DFT results

Mo1 Nb3 W1 in Cmcm / SG4 / V/N: 17 Å^3/atom
ordered Sn0.25Si0.125Ge0.625 in Cm, +1% biaxial strain in the (001) plane / GFN1-xTB (tight binding) / V/N: 26 Å^3/atom
ordered HgSe0.2Te0.8 in I-4 / PET-OMAD-S (machine-learned potential) / V/N: 33 Å^3/atom
Ir1 Rh1 Ta1 Zn1 in I-4m2, +0.75% uniaxial strain along [001] / PET-OMat-S (machine-learned potential) / V/N: 15 Å^3/atom
NbO2 (niobium dioxide) in C2/m / r²SCAN / V/N: 13 Å^3/atom; vs expt.: NbO2 (I41/a): volume = 11.71 Å³/atom (diffraction)
Ag2 In2 Se1 Te3 in C2 / r²SCAN / V/N: 33 Å^3/atom
Ba1 I1 Lu1 O6 in P312 / GGA-PBEsol / V/N: 16 Å^3/atom
zinc-blende Sn0.5Ge0.5, +3% biaxial strain in the (001) plane / PET-OMat-S (machine-learned potential) / V/N: 31 Å^3/atom
N2 Ru1 Ta1 in Pmma / optB86b-vdW / V/N: 10 Å^3/atom
ScTaO4 (scandium tantalate) in P21/c / GGA-PBEsol / V/N: 12 Å^3/atom
Br2 Cd1 I2 Pb1 in C2/m / vdW-DF3-opt2 / V/N: 36 Å^3/atom
Cd1 Pb1 Se4 Sn2 in P2/m, +1.6% biaxial strain in the (001) plane / GGA-PBEsol / V/N: 26 Å^3/atom
Bi2 Na1 in Fd-3m / DFT-LDA / V/N: 33 Å^3/atom
CuGeF6 in P-1 / GGA-PBEsol / V/N: 12 Å^3/atom
TiNb4 in C2/m / HSE / V/N: 18 Å^3/atom
LaRhZnGe2 in I-4m2 / AM05 / V/N: 18 Å^3/atom
Cu2 Ga1 In1 Se2 Te2 in P1 / DFT-LDA / V/N: 25 Å^3/atom
Ag1 Br6 Ca2 Li1 in R3, +1.5% uniaxial strain along [1-100] / r²SCAN / V/N: 29 Å^3/atom
Fr2K2OCl2 in I4/mmm / r²SCAN / V/N: 34 Å^3/atom
CuAl2 (copper dialuminide) in Cmmm / r²SCAN-L / V/N: 14 Å^3/atom; vs expt.: CuAl2 (I4/mcm): volume = 14.96 Å³/atom (diffraction)
Cu1 Ni1 Sb2 Sr2 in P-6m2, +1.2% biaxial strain in the (0001) plane / MACE-MPA-0 (machine-learned potential) / V/N: 26 Å^3/atom
In3 P1 Sb2 in P3m1 / DFT-LDA / V/N: 31 Å^3/atom
Ba2IrCu in R3m, +1.5% biaxial strain in the (0001) plane / DFT-LDA / V/N: 33 Å^3/atom
Al1 Cu1 Pt1 Ru1 in P42/mmc / optB88-vdW / V/N: 14 Å^3/atom